First-principles data

Ta₃W₂Ru₅ (P2/m), at p = 16 GPa by PBE -> volume 15 Å^3/atom
PbZrO₂Se (P4/mmm), at p = 6 GPa by PBEsol -> volume 18 Å^3/atom
Tb2Co12P7 (P-6) by PBE -> volume 12 Å^3/atom
TiN (titanium mononitride), (001) plane strained biaxially by +1.5% by revTPSS -> volume 10 Å^3/atom; vs experiment: unstrained TiN (Fm-3m): volume = 9.49 Å³/atom (diffraction)
zincblende Si₀.₅Ge₀.₅, (001) plane strained biaxially by -1.5% by PBE -> volume 22 Å^3/atom
LaSi₂TaO₈ (I4̄m2), at p = 5 GPa by SevenNet-0+D3(BJ) (machine-learned potential) -> volume 12 Å^3/atom
In3Na5O4 (Pmm2), -1% uniaxial strain along [010] by PBE -> volume 19 Å^3/atom
β-NaFeO2-type zinc germanium nitride, (001) plane strained biaxially by +4.5% by MACE-MPA-0 (machine-learned potential) -> volume 13 Å^3/atom; vs experiment: unstrained ZnGeN2 (Pna21): volume = 11.40 Å³/atom (diffraction)
Cu2ZnSnO4 (P4mm), at 6 GPa by PBE+D3(BJ) -> volume 12 Å^3/atom
Cd₅S₂Se₂Te (R3m) by PBEsol -> volume 28 Å^3/atom
W₃MoSe₇Te (P3m1), +3% uniaxial deformation along [11̄00] by GFN1-xTB (tight binding) -> volume 19 Å^3/atom
LuTaO₄ (lutetium tantalate) (P4̄m2), at p = 20 GPa by PET-OMAD-S (machine-learned potential) (remark: doubtful) -> volume 10 Å^3/atom; vs experiment: LuTaO4 (P2/c) at ambient pressure: volume = 11.92 Å³/atom (diffraction)
LiNi₆Si₄ (R3̄m) by PBE -> volume 12 Å^3/atom
RuNiGe2 (Pmn21), at 10 GPa by CHGNet 0.3.0 (machine-learned potential) -> volume 14 Å^3/atom
CuAu-ordered silver indium diselenide by WC -> volume 27 Å^3/atom; vs experiment: AgInSe2 (I-42d): volume = 27.00 Å³/atom (diffraction)
CuInC₂O₆ (R3̄), (0001) plane strained biaxially by +2.25% by PBE -> volume 11 Å^3/atom
I-gold monobromide, (001) plane strained biaxially by +1.5% by PBE+D3(BJ) -> volume 29 Å^3/atom; vs experiment: unstrained AuBr (I41/amd): volume = 27.85 Å³/atom (diffraction)
CrTiN₂ (P4/mmm), +3.6% uniaxial deformation along [001] by PBEsol -> volume 9 Å^3/atom
Sc₃RuC₄ (Immm) by PBEsol -> volume 11 Å^3/atom; vs experiment: volume = 11.51 Å³/atom (293 K, diffraction)
antifluorite potassium hexachloroplatinate(IV) (Fm3̄m) by LDA -> volume 23 Å^3/atom; vs experiment: volume = 25.78 Å³/atom (295 K, diffraction)
Al₃AsSb₂ (P3m1) by PBE -> volume 28 Å^3/atom
RhAgSi₂ (Pmn2₁), at p = 6 GPa by PBEsol -> volume 14 Å^3/atom
ordered Ge₀.₁₂₅Si₀.₈₇₅C (R3m), -3% uniaxial deformation along [0001] by PBE -> volume 10 Å^3/atom
Fe₃Co (Pmm2) by PBEsol -> volume 10 Å^3/atom